Calculated properties

Q: What does r2SCAN give for PbNb6S16 (space group No. 38)?
A: The a-axis length is 4.730 angstrom, the b-axis lattice constant is 12.82 angstrom, the unit-cell parameter c is 17.50 angstrom, the D_calc is 3.999 g/cm^3, the ⟨d_NN⟩ is 2.378 angstrom and the minimum first-shell coordination distance d_min of Pb is 2.842 angstrom.

Task: estimate the r2SCAN result for HfZr4N5 (space group No. 139) (biaxial ε_∥ = +0.75%, (110) plane).
Answer: a-axis length 3.239 angstrom, unit-cell parameter c 23.05 angstrom, D_calc 8.423 g/cm^3, ⟨d_NN⟩ 2.270 angstrom, minimum first-shell coordination distance d_min of Zr 2.279 angstrom and longest Zr–X distance (X = first-shell neighbor) 2.336 angstrom

Q: What does r2SCAN give for NaLaTi2O6 (sodium lanthanum titanate) (space group No. 123) (+0.8% uniaxial strain parallel to [110])?
A: The a-axis length is 3.878 angstrom, the unit-cell parameter c is 7.809 angstrom, the D_calc is 5.000 g/cm^3, the ⟨d_NN⟩ is 2.085 angstrom, the minimum first-shell coordination distance d_min of La is 2.663 angstrom and the longest La–X distance (X = first-shell neighbor) is 2.756 angstrom.

Q: What does HSE06+D3 give for SnIBr2 (space group No. 12)?
A: The a-axis length is 7.427 angstrom, the b-axis lattice constant is 12.40 angstrom, the unit-cell parameter c is 8.725 angstrom, the D_calc is 3.569 g/cm^3, the ⟨d_NN⟩ is 2.517 angstrom and the lattice angle β of the conventional cell is 110.1 deg.

Task: estimate the r²SCAN+D3(BJ) result for C18H12N4 (space group P-1) (at 2 GPa).
Answer: a-axis length 6.263 angstrom, b-axis lattice constant 7.120 angstrom, unit-cell parameter c 7.661 angstrom, D_calc 1.493 g/cm^3, ⟨d_NN⟩ 1.139 angstrom and minimum first-shell coordination distance d_min of C 1.079 angstrom
As measured, C18H12N4 (P-1) has a = 6.389, b = 7.608, c = 8.311 Å (single crystal, 295 K, single-crystal X-ray diffraction, on the paper's own axes).

Q: What does r2SCAN give for Mo2AsP (space group No. 25)?
A: The a-axis length is 3.248 angstrom, the b-axis lattice constant is 3.293 angstrom, the unit-cell parameter c is 17.18 angstrom, the D_calc is 8.075 g/cm^3 and the ⟨d_NN⟩ is 2.490 angstrom.

Task: estimate the r2SCAN result for RbVBr3 (space group P63/mmc) (-0.75% uniaxial strain along [1-100]).
Answer: a-axis length 7.417 angstrom, unit-cell parameter c 6.457 angstrom, D_calc 4.041 g/cm^3, ⟨d_NN⟩ 2.855 angstrom, minimum first-shell coordination distance d_min of V 2.642 angstrom and longest V–X distance (X = first-shell neighbor) 2.644 angstrom
When unstrained RbVBr3 (P63/mmc) is measured, a = 7.408, c = 6.28 Å (diffraction).

Task: estimate the HSE06 result for Rb2CaSe2O8 (space group No. 166) (biaxial ε_∥ = -1.5%, (0001) plane).
Answer: a-axis length 5.655 angstrom, unit-cell parameter c 22.05 angstrom, D_calc 4.053 g/cm^3, ⟨d_NN⟩ 1.866 angstrom, minimum first-shell coordination distance d_min of Ca 2.516 angstrom and longest Ca–X distance (X = first-shell neighbor) 2.516 angstrom

Task: estimate the r2SCAN result for La4As2SbBi (space group P2/m) (-2.4% uniaxial strain along [100]).
Answer: a-axis length 7.628 angstrom, b-axis lattice constant 4.539 angstrom, unit-cell parameter c 7.937 angstrom, D_calc 6.633 g/cm^3, ⟨d_NN⟩ 3.135 angstrom and minimum first-shell coordination distance d_min of As 3.088 angstrom

Q: What does r2SCAN give for Fr5BrClI3 (space group No. 1) (Cm atomic arrangement with 42% mixed pairs)?
A: The a-axis length is 5.408 angstrom, the b-axis lattice constant is 9.421 angstrom, the unit-cell parameter c is 12.13 angstrom, the D_calc is 4.740 g/cm^3 and the ⟨d_NN⟩ is 3.751 angstrom.

Q: What does HSE06 give for Ba2MnP2O8 (space group No. 12) (biaxial ε_∥ = -1.6%, (001) plane)?
A: The a-axis length is 12.01 angstrom, the b-axis lattice constant is 5.207 angstrom, the unit-cell parameter c is 6.954 angstrom, the D_calc is 4.090 g/cm^3, the ⟨d_NN⟩ is 1.741 angstrom and the minimum first-shell coordination distance d_min of O is 1.521 angstrom.

Q: What does r2SCAN give for CdLaAu2Zn2 (space group No. 164)?
A: The a-axis length is 4.504 angstrom, the unit-cell parameter c is 7.078 angstrom, the D_calc is 10.36 g/cm^3, the ⟨d_NN⟩ is 2.771 angstrom, the minimum first-shell coordination distance d_min of La is 3.261 angstrom and the longest La–X distance (X = first-shell neighbor) is 3.539 angstrom.

Q: What does r2SCAN give for brannerite-type ZnV2O6 (space group C2/m) (-1.5% biaxial strain in the (010) plane)?
A: The a-axis length is 9.122 angstrom, the b-axis lattice constant is 3.533 angstrom, the unit-cell parameter c is 6.476 angstrom, the D_calc is 4.518 g/cm^3, the ⟨d_NN⟩ is 1.745 angstrom and the minimum first-shell coordination distance d_min of O is 1.668 angstrom.
Experimentally, ZnV2O6 (monoclinic ambient phase, C2/m) has a = 9.265, b = 3.524, c = 6.589 Å (300 K, powder XRD, on the paper's own axes). Experimentally, unstrained ZnV2O6 (C2) has a density of 4350 kg/m³.

Q: What does PBEsol give for MnCo7 (space group No. 225) (under 3 GPa)?
A: The a-axis length is 6.893 angstrom, the D_calc is 9.482 g/cm^3, the ⟨d_NN⟩ is 2.437 angstrom, the minimum first-shell coordination distance d_min of Mn is 2.437 angstrom, the longest Mn–X distance (X = first-shell neighbor) is 2.437 angstrom and the ΔV/V is -1.379 %.

Task: estimate the HSE06+D3 result for C2Br6Zn (space group No. 14) (under 2 GPa).
Answer: a-axis length 5.771 angstrom, b-axis lattice constant 9.034 angstrom, unit-cell parameter c 10.65 angstrom, D_calc 3.995 g/cm^3 and ⟨d_NN⟩ 1.932 angstrom

Task: estimate the r2SCAN result for MoCu3RuNi3 (space group Pmm2).
Answer: a-axis length 2.514 angstrom, b-axis lattice constant 8.368 angstrom, unit-cell parameter c 4.552 angstrom, D_calc 9.774 g/cm^3 and ⟨d_NN⟩ 2.490 angstrom

Q: What does PBEsol give for CoPdNi3 (space group No. 44) (+1.2% uniaxial strain parallel to [001])?
A: The a-axis length is 2.542 angstrom, the b-axis lattice constant is 3.480 angstrom, the unit-cell parameter c is 12.84 angstrom, the D_calc is 9.981 g/cm^3, the ⟨d_NN⟩ is 2.442 angstrom and the minimum first-shell coordination distance d_min of Co is 2.403 angstrom.

Task: estimate the r2SCAN result for Sc2Se3 (scandium(III) selenide) (space group No. 70) (+3% uniaxial strain parallel to [001]).
Answer: a-axis length 7.660 angstrom, b-axis lattice constant 10.85 angstrom, unit-cell parameter c 23.80 angstrom, D_calc 4.388 g/cm^3, ⟨d_NN⟩ 2.694 angstrom and minimum first-shell coordination distance d_min of Se 2.685 angstrom
Experiment gives Sc2Se3 (Fddd) a = 7.668, b = 10.846 Å (diffraction cell quoted from ICSD 651804, on the paper's own axes). Experiment gives unstrained Sc2Se3 (Sc2S3 type, orthorhombic, Fddd) a density of 4.55 g/cm³ (298 K).

Task: estimate the HSE06 result for scheelite-type BaMoO4 (space group I41/a) (-1.5% biaxial strain in the (001) plane).
Answer: a-axis length 5.538 angstrom, unit-cell parameter c 12.98 angstrom, D_calc 4.960 g/cm^3, ⟨d_NN⟩ 1.926 angstrom, minimum first-shell coordination distance d_min of O 1.760 angstrom and longest O–X distance (X = first-shell neighbor) 1.760 angstrom
Experimentally, unstrained BaMoO4 (scheelite, I41/a) has a = 5.58, c = 12.821 Å and a density of 4.975 g/cm³.

Task: estimate the r2SCAN result for Ba2In7Sn (space group No. 115) (under 2 GPa).
Answer: a-axis length 5.003 angstrom, unit-cell parameter c 11.72 angstrom, D_calc 6.777 g/cm^3, ⟨d_NN⟩ 3.048 angstrom, minimum first-shell coordination distance d_min of Ba 3.801 angstrom and longest Ba–X distance (X = first-shell neighbor) 3.858 angstrom

Task: estimate the r2SCAN result for TaNbAu6Zn4 (space group No. 123) (under 15 GPa).
Answer: a-axis length 2.888 angstrom, unit-cell parameter c 43.21 angstrom, D_calc 15.82 g/cm^3, ⟨d_NN⟩ 2.695 angstrom, minimum first-shell coordination distance d_min of Au 2.664 angstrom and longest Au–X distance (X = first-shell neighbor) 2.888 angstrom

Task: estimate the PBEsol result for CoPd3 (space group Pmmn) (spins parallel).
Answer: a-axis length 4.383 angstrom, b-axis lattice constant 5.368 angstrom, unit-cell parameter c 4.668 angstrom, D_calc 11.43 g/cm^3 and ⟨d_NN⟩ 2.656 angstrom

Q: What does r2SCAN give for Pt2Ni3Sn4 (space group No. 156)?
A: The a-axis length is 4.165 angstrom, the unit-cell parameter c is 10.45 angstrom, the D_calc is 11.02 g/cm^3 and the ⟨d_NN⟩ is 2.573 angstrom.

Q: What does HSE06 give for AgZnGaSe3 (space group Cm) (+0.5% uniaxial strain along [010])?
A: The a-axis length is 13.61 angstrom, the b-axis lattice constant is 4.048 angstrom, the unit-cell parameter c is 5.934 angstrom, the D_calc is 5.412 g/cm^3, the ⟨d_NN⟩ is 2.452 angstrom and the minimum first-shell coordination distance d_min of Se is 2.364 angstrom.